Calculated properties

Crystal, Symmetry, System, lab value, Functional, Remark, Result
ordered LiMg0.5Zn0.5As, "P-4m2, No. 115", -, -, HSE12s, without LO-TO splitting, top zone-centre optical mode 409 cm⁻¹
Bi2Sb4O8Se, "P-1, No. 2", in the unit cell of Bi2Sb4O8S, -, DD-r2SCANH+SOC, -, calculated energy gap 2.9 eV
HfMo3S5Te3, "P3m1, No. 156", -, -, rVV10, -, elastic stiffness coefficient c13 15.22 GPa; elastic stiffness coefficient c33 59.73 GPa; elastic stiffness coefficient c44 11.70 GPa; highest spin magnetic moment among all atomic sites 0.126 μB; ν (Hill average) 0.289
NbReS3Se, P3m1, -, -, rVV10, -, "crystallographic density D_x 6.402 g/cc; average nearest-neighbor distance 2.483 Å; lattice parameter a 3.358 Å; unit-cell edge length c 12.07 Å; ⟨d_NN⟩ (Re site, 6-fold coordination) 2.491 Å"
PbAs2O6, "P-31m, No. 162", -, -, DFT (LDA), -, mean atomic volume 13 A^3/atom
ordered PdGe0.5Si0.5, "Pmc2_1, No. 26", -, -, DFT-r2SCAN, -, formation energy per atom -0.5 eV per atom
ScNiF6, "R-3, No. 148", under 1.5 GPa pressure, -, DFT-r2SCAN, -, lowest zone-centre optic mode frequency (negative when imaginary) 144.6 cm⁻¹
GaAlB2P4, Pm, -, -, DFT-PBEsol, -, lowest zone-centre optic mode frequency (negative when imaginary) 76.13 cm⁻¹
ordered Cd0.2Zn0.8S0.6Te0.4, "R3m, No. 160", under 2 GPa pressure, -, HSE12s, without LO-TO splitting, top zone-centre optical mode 346 cm⁻¹
ordered Cd0.25Hg0.25Zn0.5Te, "I-4, No. 82", -, -, HISS, -, calculated E_g^dir 1.681 eV
Co2AlSi, "P4/mmm, No. 123", -, -, DFT-HSE06, -, K_0 208 GPa
Pt2Si, "I4/mmm, No. 139", (100) in-plane biaxial strain of +1.2%, -, BLYP, -, "electronic density of states near the Fermi level (within about 0.2 eV) 0.254 states/eV per atom; Fermi-surface average of v_F 10.74 10⁵ m/s; strain energy E_s 1.714 meV per atom; average in-plane normal stress (+ tensile, − compressive) 1.252 GPa"
Pb7S2Se2Te3, "R-3m, No. 166", -, -, DFT-PBEsol, -, "lowest zone-centre optic mode frequency (negative when imaginary) 23.04 cm⁻¹; lattice thermal conductivity at 300 K, averaged over x, y and z 1.063 W/mK; in-plane (⊥ c) lattice thermal conductivity at 300 K 1.033 W/mK; c-axis lattice thermal conductivity at 300 K 1.124 W/mK; average lattice thermal conductivity of the isotopically pure crystal at 300 K 1.065 W/mK"
LaNi2Ga, "R-3m, No. 166", -, -, DFT-r2SCAN, -, electronic density of states near the Fermi level (within about 0.2 eV) 0.684 states/eV per atom; Fermi-surface average of v_F 4.048 10⁵ m/s; directionally averaged bare plasma frequency 4.863 eV; in-plane Drude plasma frequency 5.309 eV; Drude ħω_p (c-axis component) 3.821 eV; directionally averaged resistivity–mean free path product 10.91 10⁻¹⁶ Ω m²
ordered Si0.5Ge0.375Sn0.125, "Cm, No. 8", (001) in-plane biaxial strain of -2%, -, WC, -, electronic density of states near the Fermi level (within about 0.2 eV) 0.053 states/eV per atom
Ti3MoRu2, Cmmm, -, -, PET-OMat-S (machine-learned potential), -, K_0 194 GPa
PtCl3I, C2/m, -, -, HISS+SOC, -, calculated energy gap 1.6 eV
ordered Cd0.2Hg0.4Zn0.4O, "R3m, No. 160", -, -, DFT-r2SCAN, -, mean atomic volume 15 A^3/atom
ordered Pt3Si0.5Ge1.5, "C2/m, No. 12", uniaxial strain ∥ [100]: +0.8%, -, DFT-r2SCAN, -, mean atomic volume 16 A^3/atom
Zr2Ir3Cd2, "R-3m, No. 166", uniaxial strain ∥ [1-100]: -2.4%, -, DFT-r2SCAN, -, electronic density of states near the Fermi level (within about 0.2 eV) 0.472 states/eV per atom; strain energy E_s 5.787 meV per atom; σ_uniaxial (tensile > 0) -4.143 GPa
Y2ZrIr3, P-3m1, -, -, DFT-PBEsol, -, "directionally averaged bare plasma frequency 5.102 eV; in-plane Drude plasma frequency 5.140 eV; Drude ħω_p (c-axis component) 5.024 eV; directionally averaged resistivity–mean free path product 11.46 10⁻¹⁶ Ω m²; bulk resistivity × MFP, basal plane 11.22 10⁻¹⁶ Ω m²; ρ_0λ along c 11.97 10⁻¹⁶ Ω m²"
A15 Cr3Pt, "Pm-3n, No. 223", under 4.5 GPa pressure, -, PET-MAD-S 1.6 (machine-learned potential), -, lowest zone-centre optic mode frequency (negative when imaginary) 36.30 cm⁻¹
ordered ScSb0.5P0.5, "P6_3/mmc, No. 194", -, -, PET-OMAD-S (machine-learned potential), without LO-TO splitting, top zone-centre optical mode 328 cm⁻¹
VTe2, "R3m, No. 160", -, VTe2 (C2/m): volume = 24.47 Å³/atom (diffraction), rVV10, -, mean atomic volume 26 A^3/atom
NbW4, "I4/mmm, No. 139", -, -, SevenNet-0 (machine-learned potential), -, mean atomic volume 17 A^3/atom
LaCuP, "P6_3/mmc, No. 194", in the unit cell of LaRhP, -, DFT-r2SCAN, -, ρ(300 K) 68 μΩ·cm
Ge6S5Se, "C2/m, No. 12", -, -, r2SCAN50, -, calculated energy gap 1.7 eV
ordered In0.2Ga0.4Al0.4P, "I-4m2, No. 119", -, -, PET-MAD-S 1.6 (machine-learned potential), -, mean atomic volume 21 A^3/atom
Sc2GeSe, "R-3m, No. 166", -, -, MACE-MPA-0 (machine-learned potential), -, mean atomic volume 21 A^3/atom
Z-phase TaCrN, -, -, -, DFT-PBEsol, -, K_0 324 GPa
Mg3CdHg2S6, "C2/m, No. 12", -, -, DFT-HSE06, -, calculated energy gap 2.5 eV
Ru7Pt, P-6m2, -, -, DFT-HSE06, -, electronic density of states near the Fermi level (within about 0.2 eV) 0.688 states/eV per atom